Computed values

Crystal & Space group & Case & Theory & Remark & Formation enthalpy [eV/atom] & measured \\
\hline
BaSr3S2H4 & Cm & - & r²SCAN & - & -1.34 & - \\
Rb4SSe & P4/mmm, #123 & - & LDA & doubtful: it includes the strain energy of another functional's geometry & -1.10 & - \\
SrO3 (strontium oxide) & Aea2, #41 & - & LDA & doubtful: it includes the strain energy of another functional's geometry & -1.73 & - \\
YPdBC & P4/nmm & - & LDA & doubtful: it includes the strain energy of another functional's geometry & -0.57 & - \\
TiRuIr2O8 & Imm2 & - & HSE06 & - & -1.38 & - \\
beta-Sr2SiO4 & - & - & BLYP & doubtful: it includes the strain energy of another functional's geometry & -3.25 & formation enthalpy -2329 kJ/mol (monoclinic) \\
YZnNiGe2 (yttrium zinc nickel germanide) & I-4m2, #119 & - & SevenNet-l3i5 (machine-learned potential) & - & -0.55 & - \\
Ti2V2GaS8 & Imm2 & - & SevenNet-l3i5 (machine-learned potential) & - & -1.08 & - \\
SiSe2 & P21/c & - & PET-OMAD-S (machine-learned potential) & doubtful: it includes the strain energy of another functional's geometry & -0.41 & SiSe2 (Ibam): formation enthalpy -180 kJ/mol (298 K, thermochemical tables) \\
Ag2HgGeSOTe2 & P1, #1 & - & LDA & doubtful: it includes the strain energy of another functional's geometry & -0.27 & - \\
Nb4Ru4C3N & I4mm, #107 & - & r²SCAN & - & -0.46 & - \\
intermetallic Y2IrNi & P21/m, #11 & - & LDA & doubtful: it includes the strain energy of another functional's geometry & -0.64 & - \\
La2Pt3AgSi4 & P-4m2 & - & vdW-DF-cx & - & -0.99 & - \\
intermetallic SrIr2In2 & I4/mmm, #139 & - & r²SCAN & - & -0.43 & - \\
intermetallic CaPtPdIn & F-43m, #216 & - & MACE-MPA-0 (machine-learned potential) & - & -0.69 & - \\
Ag4Zn4Al3GaTe12 & P1, #1 & - & LDA & doubtful: it includes the strain energy of another functional's geometry & -0.19 & - \\
Sc3ZrO (scandium zirconium oxide) & Cm, #8 & - & r²SCAN & - & -1.27 & - \\
Sb3Se4 & C2/m & - & PET-MAD-S 1.6 (machine-learned potential) & doubtful: it includes the strain energy of another functional's geometry & -0.14 & - \\
intermetallic Ru3Co2Ni & P3m1, #156 & - & GGA-PBEsol & - & 0.10 & - \\
1T-NbTe2 & P-3m1, #164 & two-dimensional crystal, 1 layer & r²SCAN & doubtful: it includes the strain energy of another functional's geometry & -0.48 & - \\
Mn3CuO4 & Fmmm & - & HSE06 & - & -1.32 & - \\
InGa3Al2AsSb5 & P1, #1 & - & MACE-MPA-0 (machine-learned potential) & - & -0.18 & - \\
intermetallic LaCe2Sn3Bi6 & C2/m, #12 & - & GGA-PBEsol & - & -0.54 & - \\
intermetallic La4InGa3 & R-3m, #166 & - & GGA-PBEsol & - & -0.55 & - \\
Nb12Se3S & Fm-3 & - & HSE06 & doubtful: it includes the strain energy of another functional's geometry & -0.27 & - \\
Al7As5Sb2 & Imm2 & - & HSE06 & doubtful: it includes the strain energy of another functional's geometry & -0.52 & - \\
CaLaAgTe3 (calcium lanthanum silver telluride) & P21/m, #11 & - & MACE-MPA-0+D3(BJ) (machine-learned potential) & - & -1.25 & - \\
Ca2Sn2AsP & P4mm, #99 & - & r²SCAN & - & -0.86 & - \\
Fr2Ni3S4 (francium nickel sulfide) & Fmmm, #69 & - & r2SCAN+rVV10 & doubtful: it includes the strain energy of another functional's geometry & -0.92 & - \\
Zr2Ti2Se5S3 & Cm, #8 & - & SOGGA11 & doubtful: it includes the strain energy of another functional's geometry & -1.27 & - \\
intermetallic CaCuBi & Pnma, #62 & - & HSE06 & doubtful: it includes the strain energy of another functional's geometry & -0.59 & - \\
IrO2 & Pa-3 & - & MACE-MPA-0 (machine-learned potential) & - & -0.85 & IrO2 (P42/mnm): formation enthalpy -58 kcal/mol (298 K) \\